Simulation summary

Cd2P2Se6 (cadmium phosphorus triselenide) (R-3, No. 148); DFT-r2SCAN; electronic permittivity 7.08
CaHF (Pnma), gap: HSE06, wavelength: 589, thickness: 500; an independent-particle absorption spectrum (r2SCAN+rVV10, shifted to HSE06's gap); calculated height of the onset of absorption above the band gap 0.32 eV; refractive index at 589 nm 1.73; birefringence at 589 nm 0.014
Li5Na3Si2O8 (C2/c, No. 15); DFT-r2SCAN; calculated least direct gap 5.07 eV
RbB2F7 (C2, No. 5); r2SCAN+rVV10 (remark: without LO-TO splitting); highest zone-center phonon 1234 cm-1
Pb5Ba3S8 (R3m, No. 160); DFT-r2SCAN; magnetic moment 0.00 μB/atom
SiHCl (Pnma); r2SCAN+rVV10; calculated band gap 2.54 eV
Sb2(AsO4)(PO4) (Pm); r2SCAN, averaged at 300 K; mean hole mass 0.95 mₑ
SnBeNaF7 (P21/c, No. 14); r2SCAN+rVV10; formation energy -3.00 eV/atom
PtPdMg2 (P4/mmm, No. 123); DFT-r2SCAN; volume 15.6 Å³/atom
PbBaSi2O6 (Fm-3m, No. 225); DFT-HSE06; volume 10.4 Å³/atom [experiment: PbBaSi2O6 (Cmcm): volume 15.51 Å³/atom (296 K, diffraction)]
BiAlO3 (Cm); DFT-r2SCAN; formation energy -2.27 eV/atom
PdSeO3 (palladium selenite) (P21/m, No. 11); r2SCAN+rVV10; lowest optical vibration at Γ 102 cm⁻¹; highest vibration at Γ, with the longitudinal shift 806 cm⁻¹